- lithium titanium sulfide LiTi3S6 [P-3m1]: LDA density of states within about 0.2 eV of the Fermi level 0.359 states/eV per atom
- Co-Al compound CoAl2 [Cmcm], using the TiAl2 cell parameters: LAK density of states within about 0.2 eV of the Fermi level 0.529 states/eV per atom
- HgMgSeTe [R3m]: SCAN density of states within about 0.2 eV of the Fermi level 0.301 states/eV per atom, mean Fermi velocity 4.473 10⁵ m/s
- Tl [P6_3/mmc]: PBEsol density of states within about 0.2 eV of the Fermi level 0.409 states/eV per atom, shear modulus (Hill average) 6.30 GPa, Young's modulus (Hill average) 17.85 GPa, elastic constant C11 39.80 GPa, elastic constant C12 34.13 GPa, elastic constant C13 30.06 GPa; vs expt.: shear modulus = 2.71 GPa, Young's modulus = 8.2 GPa, C11 = 40.8 GPa (hexagonal, single crystal, 298 K, adiabatic), C12 = 35.4 GPa (alpha, hcp, single crystal, 295 K, adiabatic), C13 = 29 GPa (single crystal, 300 K, ultrasonic pulse-echo)